Computed values

CaCo2N2 (I4/mcm) | DFT (r2SCAN) | volume 13.7 Å³/atom
1T-palladium diselenide (P-3m1) | rVV10 | volume 21.0 Å³/atom; vs measured: PdSe2 (Pbca): volume 21.20 Å³/atom (diffraction)
Co6HfZrTiSi6 (Fmm2) | DFT (r2SCAN) | volume 13.0 Å³/atom
Ru4SiGe (Pmn21) | BEEF-vdW | volume 13.8 Å³/atom
Y6Ir3Co2NiZn3 (Imm2) | DFT (PBEsol) | volume 18.6 Å³/atom
NbPd4 (I4/m) | r2SCAN+rVV10 | volume 15.1 Å³/atom
Y2AsTe (C2/m) | DFT (r2SCAN) | volume 27.0 Å³/atom
InSnI3 (C2/m) | hybrid DFT (HSE06) | volume 43.8 Å³/atom
In2AlPAs2 (P-3m1) | PET-OMat-S (machine-learned potential) | volume 21.3 Å³/atom
InAl3PAs3 (R3m) | hybrid DFT (HSE06) | volume 23.6 Å³/atom
U2RhC2 (I4/mmm) | DFT (r2SCAN) (remark: doubtful) | volume 15.2 Å³/atom
Nb2Ir6AlSi3 (I4mm) | DFT (PBEsol) | volume 13.9 Å³/atom